Task: estimate the PBE result for cubic antiperovskite Ca₃NP.
Answer: volume per atom 21.1 Å3/atom
In the lab, it shows a volume of 21.16 Å³/atom (diffraction).

Task: estimate the PBE result for hexagonal TiBaO₃ (P6₃/mmc) (uniaxially strained by +1% along [0001]).
Answer: volume per atom 13.5 Å3/atom
Measurements on unstrained TiBaO3 (P63/mmc) find a volume of 13.21 Å³/atom (296 K, diffraction).

Task: estimate the CHGNet 0.3.0 (machine-learned potential) result for TiHfPb₂S₆ (Pmm2) (remark: doubtful: it relaxed to a cell whose proportions differ from the given one's by over 8%).
Answer: volume per atom 24.8 Å3/atom

Task: estimate the PET-OMat-S (machine-learned potential) result for ordered In₀.₅Al₀.₅N (P3m1) (pressure: 4.5 GPa).
Answer: volume per atom 12.9 Å3/atom

Task: estimate the PBEsol result for ThCr2Si2-type Co₂LaP₂ (ferromagnetically ordered).
Answer: volume per atom 15.5 Å3/atom

Task: estimate the PET-OMat-S+D3(BJ) (machine-learned potential) result for LiTaO3 (R-3c) (+1.5% biaxial strain in the (0001) plane).
Answer: volume per atom 10.9 Å3/atom
In the lab, unstrained LiTaO3 (R3c) shows a volume of 10.57 Å³/atom (293 K, diffraction).

Task: estimate the GFN1-xTB (tight binding) result for α-Sn (Fd-3m) (+0.5% biaxial strain in the (111) plane).
Answer: volume per atom 34.6 Å3/atom
Experimentally, unstrained Sn (Fd-3m) has a volume of 34.19 Å³/atom (diffraction).

Task: estimate the SevenNet-l3i5 (machine-learned potential) result for ordered Al₀.₇₅In₀.₂₅P (P-43m).
Answer: volume per atom 22.1 Å3/atom

Task: estimate the SevenNet-l3i5 (machine-learned potential) result for ordered W₀.₅Mo₀.₅O₃ (P4/n) ((001)-plane biaxial strain: +1.5%).
Answer: volume per atom 14.7 Å3/atom

Q: What does CHGNet 0.3.0 (machine-learned potential) give for NbTa₅C₆ (Pmmm) ((001)-plane biaxial strain: +1.5%)?
A: The volume per atom is 11.4 Å3/atom.

Task: estimate the PBE result for CaCdAsI (P-6m2).
Answer: volume per atom 35.9 Å3/atom

Q: What does PET-OMat-S (machine-learned potential) give for PbV₃ (P6₃/mmc) ((0001)-plane biaxial strain: +0.5%)?
A: The volume per atom is 16.6 Å3/atom.
Measurements on unstrained PbV3 (Pm-3n) find a volume of 15.04 Å³/atom (diffraction).

Task: estimate the MACE-MPA-0 (machine-learned potential) result for Nb₃Ta₃CN₅ (Cm) ((001)-plane biaxial strain: -1.6%).
Answer: volume per atom 10.7 Å3/atom

Task: estimate the PW91 result for face-centered cubic Cu.
Answer: volume per atom 11.8 Å3/atom
When it is measured, the volume is 11.81 Å³/atom (diffraction).

Task: estimate the SevenNet-l3i5 (machine-learned potential) result for L12 AuAg₃.
Answer: volume per atom 18.0 Å3/atom

Q: What does PBE give for rock-salt LiCl?
A: The volume per atom is 17.2 Å3/atom.
When it is measured, the volume is 17.00 Å³/atom (diffraction).